Computed values

Task: estimate the DFT-LDA result for TiV₂NiSi₂ (space group R-3m) (remark: doubtful: it includes the strain energy of another functional's geometry).
Answer: formation energy -0.02 eV/atom

Task: estimate the DFT-LDA result for YOs₂Si₂ (space group I4/mmm) (remark: doubtful: it includes the strain energy of another functional's geometry).
Answer: formation energy -0.74 eV/atom

Q: What does GGA-PBEsol give for Rb₂CrCl₄ (space group I4/mmm)?
A: The formation energy is -1.60 eV/atom.

Task: estimate the GGA-PBEsol result for Hf₇NbIn₄ (space group Cm) (remark: doubtful: it relaxed to a cell whose proportions differ from the given one's by over 8%).
Answer: formation energy -0.17 eV/atom

Q: What does TM give for TaW₃N₄ (space group C2) (remark: doubtful: it includes the strain energy of another functional's geometry)?
A: The formation energy is -0.45 eV/atom.

Q: What does r2SCAN+SOC give for Hf₃AlC (space group Cmcm) (remark: doubtful: it includes the strain energy of another functional's geometry)?
A: The formation energy is -0.71 eV/atom.

Q: What does DFT-LDA give for Co2Cu5 (space group R-3m) (remark: doubtful: it includes the strain energy of another functional's geometry)?
A: The formation energy is 0.06 eV/atom.

Task: estimate the SevenNet-l3i5 (machine-learned potential) result for Pd₄Co₃NiGe₄ (space group I-42m).
Answer: formation energy -0.40 eV/atom

Task: estimate the PET-OMat-S (machine-learned potential) result for RbAgC2 (space group P4/mmm).
Answer: formation energy 0.30 eV/atom

Task: estimate the GGA-PBEsol result for Pt4In (space group I4/m).
Answer: formation energy -0.23 eV/atom

Q: What does r2SCAN+SOC give for Mg2Pt3Pd8 (space group P-1) (remark: doubtful: it includes the strain energy of another functional's geometry)?
A: The formation energy is -0.33 eV/atom.

Task: estimate the HSE result for Ta₂VW₃ (space group P4/mmm) (remark: doubtful: it includes the strain energy of another functional's geometry).
Answer: formation energy -0.06 eV/atom

Task: estimate the DFT-LDA result for K₂ScSbTe₄ (space group P2/m).
Answer: formation energy -0.95 eV/atom

Task: estimate the TPSS result for BiSb₇S₁₂ (space group Pm) (remark: doubtful: it includes the strain energy of another functional's geometry).
Answer: formation energy -0.30 eV/atom

Q: What does PET-OMat-S (machine-learned potential) give for V₂PdAgS₄ (space group P-3m1)?
A: The formation energy is -0.70 eV/atom.

Q: What does AM05 give for MnCo₂Sn (space group P4/mmm) (remark: doubtful: it includes the strain energy of another functional's geometry)?
A: The formation energy is -0.04 eV/atom.
As measured, MnCo2Sn (Fm-3m) has a formation enthalpy of -62.41 kJ/mol (powder, 298 K, high-temperature direct synthesis calorimetry).